{"formula": "Al5P2As3", "sg": "R3m", "xc": "GGA-PBE", "calculated smallest direct gap [eV]": 2.031}
{"formula": "B3V3N8", "sg": "P-6", "case": "-3% [1-100] uniaxial strain", "xc": "PET-MAD-S 1.6 (machine-learned potential)", "volume [Å³/atom]": 10}
{"formula": "AgNbCl6", "case": "sheet", "xc": "GGA-PBEsol", "electron affinity [eV]": 5.3}
{"formula": "Pt6FeMn", "sg": "P4/mmm", "xc": "LDA", "density of states within about 0.2 eV of the Fermi level [states/eV per atom]": 0.867, "spin polarisation near the Fermi level [%]": -2.50, "largest spin moment on one atom [μB]": 3.553}
{"formula": "ZnSnN2", "sg": "F-43m", "xc": "GGA-PBE", "calculated band gap [eV]": 0.0}
{"formula": "GaTlF4", "sg": "I-4m2", "xc": "GGA-PBEsol", "calculated smallest direct gap [eV]": 4.283}
{"formula": "ruthenium dioxide (RuO2)", "sg": "I41/amd", "xc": "GGA-PBEsol", "volume [Å³/atom]": 12, "experiment": "RuO2 (P42/mnm): volume = 10.46 Å³/atom (diffraction)"}
{"formula": "Nb2W3C2N3", "sg": "Pm", "case": "+2% biaxial strain in the (010) plane", "xc": "LDA", "remark": "doubtful", "energy relative to the unstrained cell [meV/atom]": 20.49}
{"formula": "Ni3PtGeSi3", "sg": "Pm", "xc": "GGA-PBE", "remark": "doubtful: it includes the strain energy of another functional's geometry", "energy of formation [eV/atom]": -0.5}
{"formula": "Fe3CoTe4", "sg": "P-4m2", "case": "-1.5% biaxial strain in the (001) plane", "xc": "rev-vdW-DF2", "net moment [μB/atom]": 0.6}
{"formula": "AuPd", "sg": "R-3m", "case": "+2.25% biaxial strain parallel to (10-10), zero out-of-plane strain", "xc": "GGA-PBE", "calculated band gap [eV]": 0.0}
{"formula": "MgZnSe2", "sg": "P3m1", "case": "+1.6% biaxial strain in the (0001) plane", "xc": "MS2", "calculated smallest direct gap [eV]": 1.989}
{"formula": "MoWTe4", "sg": "P3m1", "xc": "rev-vdW-DF2", "energy of formation [eV/atom]": -0.2}
{"formula": "Zn5MgO6", "sg": "P31m", "xc": "PBE+D4", "calculated band gap [eV]": 1.1}
{"formula": "LuScSi2O7", "sg": "C2", "xc": "GGA-PBEsol", "lowest optical phonon at the zone centre (negative if imaginary) [cm⁻¹]": 117.3}
{"formula": "LaYH6O6", "sg": "P-6", "xc": "r²SCAN", "mean electron mass [m_e]": 0.60}